(11-20) SnZrScC surface (P-6m2, no. 187), film 6.7 angstroms in thickness; HSE03; theoretical band-gap energy: 0.00 eV
(11-20) AuBa<sub>2</sub>N surface (R-3m, no. 166), film 6.0 angstroms in thickness; WC; theoretical band-gap energy: 0.23 eV
Ca2ScCu9 (C2/m), (100) surface, 12.2 Å film; HSE06; theoretical band-gap energy: 0.00 eV
Zn6S5Se (P31m), (10-10) surface, 5.7 Å film; GAM; theoretical band-gap energy: 2.81 eV
CrLiRb<sub>2</sub>I<sub>6</sub>, (10-10)-oriented film, roughly 14 angstroms thick, using the ordered phase's crystallographic axes; PBEsol; theoretical band-gap energy: 1.20 eV
SnPt2STe2Se3 (Cm); r2SCAN+D3(BJ); theoretical band-gap energy: 0.24 eV
(11-20) NiCo<sub>2</sub>Fe surface (R3m, no. 160), film 6.2 angstroms in thickness; PBEsol; theoretical band-gap energy: 0.00 eV
SrSnO3 (Cmcm); r2SCAN+D3(BJ); theoretical band-gap energy: 3.22 eV [lab value: SrSnO3 (perovskite, Pnma): optical gap = 4.06 eV]
GaIrV (P-62m, no. 189); HSE06; theoretical band-gap energy: 0.00 eV
(11-20) AlGa<sub>2</sub>Pd<sub>2</sub> surface (P-3m1, no. 164), film 8.4 angstroms in thickness; optPBE-vdW; theoretical band-gap energy: 0.00 eV
Ir<sub>3</sub>Nb<sub>2</sub>Mg (P4/mmm, no. 123); LDA; theoretical band-gap energy: 0.00 eV
(1 1 0) Zn<sub>2</sub>CaSr<sub>3</sub> surface (P4/mmm, no. 123), film 8.2 angstroms in thickness; HSE06; theoretical band-gap energy: 0.00 eV
Ba6SbAsCl2Br4 (I4/mmm, no. 139); HSE06; theoretical band-gap energy: 1.57 eV
(1 1 0) Al<sub>5</sub>PtIr<sub>4</sub> surface (P4/mmm, no. 123), film 6.2 angstroms in thickness; HSE06; theoretical band-gap energy: 0.00 eV
(0 1 0) K<sub>2</sub>CsCl<sub>3</sub> surface (Immm, no. 71), film 9.8 angstroms in thickness; HSE06; theoretical band-gap energy: 5.91 eV
Ag<sub>3</sub>RhSc<sub>4</sub> (P4/mmm, no. 123); HSE06; theoretical band-gap energy: 0.00 eV
(1 0 0) PtFe<sub>3</sub> surface (I4/mmm, no. 139), film 3.7 angstroms in thickness; HISS; theoretical band-gap energy: 0.00 eV
Al<sub>5</sub>Cu (Pmmm, no. 47); PBEsol; theoretical band-gap energy: 0.00 eV
(1 1 0) Ga<sub>2</sub>Au<sub>3</sub>Y surface (C2/m, no. 12), film 8.5 angstroms in thickness; r2SCAN; theoretical band-gap energy: 0.00 eV
ScW (P4/nmm), (101) surface, 11.8 Å film; HSE06; theoretical band-gap energy: 0.00 eV
(10-10) SrKSb surface (P6<sub>3</sub>/mmc, no. 194), film 15.0 angstroms in thickness; PBEsol; theoretical band-gap energy: 0.00 eV
In<sub>2</sub>CuPd<sub>3</sub> (P4/mmm, no. 123); BEEF-vdW; theoretical band-gap energy: 0.00 eV
TiNbNi2Zn2, (10-10) film, about 15 Å thick, with Pt for the outermost Ni; HSE06; theoretical band-gap energy: 0.00 eV
(1 0 0) SnLaMg surface (I4/mmm, no. 139), film 9.1 angstroms in thickness; HISS; theoretical band-gap energy: 0.00 eV
(0 1 0) Pb<sub>2</sub>RuKO<sub>6</sub> surface (P2<sub>1</sub>/c, no. 14), film 12.5 angstroms in thickness; PBEsol; theoretical band-gap energy: 0.00 eV
SiS2 (Pna21); HSE06; theoretical band-gap energy: 4.20 eV
(1 0 0) AuMg<sub>2</sub>BaSi surface (I4mm, no. 107), film 6.8 angstroms in thickness; HSEsol; theoretical band-gap energy: 0.00 eV
HfSe2 (C2/m); GAM; theoretical band-gap energy: 0.60 eV [lab value: HfSe2 (P-3m1): band gap = 1.1 eV]
YCo2Ge2 (P4/nmm), (100) surface, 6.0 Å film; HSEsol; theoretical band-gap energy: 0.00 eV
In3Ga2As4Sb (Cm); HISS; theoretical band-gap energy: 0.81 eV
NaAgTeI6 (R3); DSH; theoretical band-gap energy: 3.04 eV
(0 1 0) InZnNO surface (Pmc2<sub>1</sub>, no. 26), film 5.8 angstroms in thickness; HSE06 (remark: doubtful: the cells may differ in a second way, such as a distortion that only some of them made, so their differences needn't come from the stated change); theoretical band-gap energy: 1.94 eV